DFT results

Calculations on half-Heusler PdErSb with r2SCAN meta-GGA (remark: 4f moments left out) yield a total magnetic moment per atom of 0.0 μB/atom.

With r2SCAN+rVV10, we obtain for MgLiTeBr (Pca2₁, #29) a total magnetic moment per atom of 0.0 μB/atom.

With r2SCAN+rVV10, we obtain for Cs4K3Mg6F19 (I4/mmm) a total magnetic moment per atom of 0.0 μB/atom.

With r2SCAN meta-GGA, we obtain for BeLu₂O₄ (Pnma, #62) a total magnetic moment per atom of 0.0 μB/atom.

With r2SCAN+rVV10, we obtain for ScCaSb (P4/nmm, #129) (remark: the magnetic order is undecided) a total magnetic moment per atom of 0.0 μB/atom.

With r2SCAN meta-GGA, we obtain for Zr₃Li₂N₄ (R3m, #160) a total magnetic moment per atom of 0.0 μB/atom.

With r2SCAN meta-GGA, we obtain for ZrPH (P4/nmm, #129) a total magnetic moment per atom of 0.0 μB/atom.

Calculations on MnPd8Cu2 (C2/m) with r2SCAN meta-GGA yield a total magnetic moment per atom of 0.0 μB/atom.

Calculations on GaNiCoMn (P4₂/mmc, #131) with r2SCAN meta-GGA yield a total magnetic moment per atom of 1.3 μB/atom. As measured, GaNiCoMn (F-43m) has a saturation moment per atom of 1.117 μB (5 K, SQUID magnetometry).

With r2SCAN meta-GGA, we obtain for MoNb₂TiC₄ (P2₁/m, #11) a total magnetic moment per atom of 0.0 μB/atom.

With r2SCAN+rVV10, we obtain for NbBi₃O₅Cl₄ (P2₁/m, #11) a total magnetic moment per atom of 0.0 μB/atom.

With r2SCANh, we obtain for Sn₇Zn₁₆PbO₃₂ (C2/m, #12) a total magnetic moment per atom of 0.0 μB/atom.

Calculations on HfBaRb₂O₄ (P2/c, #13) with r2SCAN+rVV10 yield a total magnetic moment per atom of 0.0 μB/atom.

Calculations on PdOsRe₃Ti₅ (P4/mmm, #123) with r2SCAN meta-GGA yield a total magnetic moment per atom of 0.0 μB/atom.

With r2SCAN meta-GGA, we obtain for Zr₄Hf₂Mg₃Li₆N₁₂ (C2/m, #12) a total magnetic moment per atom of 0.0 μB/atom.

With HSE06 hybrid DFT, we obtain for CeAg₂LiF₆ (Fm-3m, #225) (remark: the magnetic order is undecided) a total magnetic moment per atom of 0.1 μB/atom.